Simulation summary

LDA gives monoclinic ordered Sn0.5Si0.5O2 in C2, #5 (+0.8% uniaxial deformation along [010]) a calculated smallest direct gap of 2.790 eV.
In experiments on AgInO2 (3-layer polytype, R-3m), the smallest direct gap is 3.0 eV (powder, diffuse reflectance). GW (G0W0 from PBE) gives 2H-AgInO2 in P63/mmc a calculated smallest direct gap of 1.958 eV.
HSE06@PBE predicts that orthorhombic Li4SnS3O in Cmc2_1, #36 has a calculated smallest direct gap of 2.754 eV.
GW (G0W0 from PBEsol) predicts that hexagonal WSeTe in P-6m2, #187 has a calculated smallest direct gap of 1.091 eV.
HSE06@PBE predicts that hexagonal CaFCl in P6_3/mmc, #194 (under biaxial strain of +2% in the (11-20) plane) has a calculated smallest direct gap of 7.093 eV.
LDA gives trigonal ordered Si0.5Ge0.5 in P3m1, #156 a calculated smallest direct gap of 0.769 eV.
GW (G0W0 from PBE) predicts that Na4BaS2I2 in P4/mmm has a calculated smallest direct gap of 3.626 eV.
revPBE gives tetragonal CdSbAlS4 in I-4, #82 a calculated smallest direct gap of 1.552 eV.
revPBE predicts that orthorhombic LiInHf2O6 in Pmm2, #25 (at 12 gigapascals) has a calculated smallest direct gap of 1.557 eV.
PBEsol0 predicts that monoclinic YScAl4N6 in Cm, #8 (lattice parameters set to YScGa4N6 values) has a calculated smallest direct gap of 4.681 eV.
HSE06@PBE gives orthorhombic HfGe2SiO8 in Cmmm, #65 (uniaxial strain ∥ [010]: +3.6%, transverse dimensions constant) a calculated smallest direct gap of 4.022 eV.
PBE0 predicts that tetragonal Pb2HfTiO6 in P4mm, #99 has a calculated smallest direct gap of 4.717 eV.
HSE06@PBE predicts that tetragonal LaYAl2O6 in I-42m, #121 (at 1.5 gigapascals) has a calculated smallest direct gap of 5.465 eV.
rev-vdW-DF2 predicts that Ge2SbScS5 in P3m1 has a calculated smallest direct gap of 0.848 eV.
GFN1-xTB (tight binding) predicts that orthorhombic ordered W0.25Mo0.75S2 in Pmm2, #25 (at 3 gigapascals) has a calculated smallest direct gap of 1.424 eV.
HSE06@PBE predicts that trigonal Li2ZrN2 (lithium zirconium nitride) in P-3m1, #164 has a calculated smallest direct gap of 3.677 eV.
GLLB-SC predicts that tetragonal KCsClI in P4/mmm, #123 (at 1 gigapascals) has a calculated smallest direct gap of 7.609 eV.
LAK gives monoclinic LiAuI4 in P2_1/c, #14 a calculated smallest direct gap of 0.902 eV.
HSE06 gives Li4TiO4 in Cmcm (+6.75% shear strain between [001] and [010]) a calculated smallest direct gap of 6.429 eV.
GW (G0W0 from PBE) gives Sc3Ga2AlN6 in P3m1 a calculated smallest direct gap of 3.567 eV.
HSE06@PBE gives Na5LiS6 in Amm2 (-2.25% biaxial strain in the (001) plane, other dimensions held) a calculated smallest direct gap of 2.755 eV.
GW (G0W0 from PBE) gives trigonal ordered In0.25Ga0.75Se in P3m1, #156 a calculated smallest direct gap of 1.347 eV.
PBEsol predicts that ScGe2NbO8 in I-4 (-1% uniaxial strain along [001]) has a calculated smallest direct gap of 2.945 eV.
In experiments on unstrained In3PAs2 (alloy, F-43m), the band gap is 0.7 eV (0 K, transmission edge and photoluminescence). r2SCAN gives orthorhombic In3PAs2 in Pmm2, #25 (under biaxial strain of +1% in the (001) plane) a calculated smallest direct gap of 0.273 eV.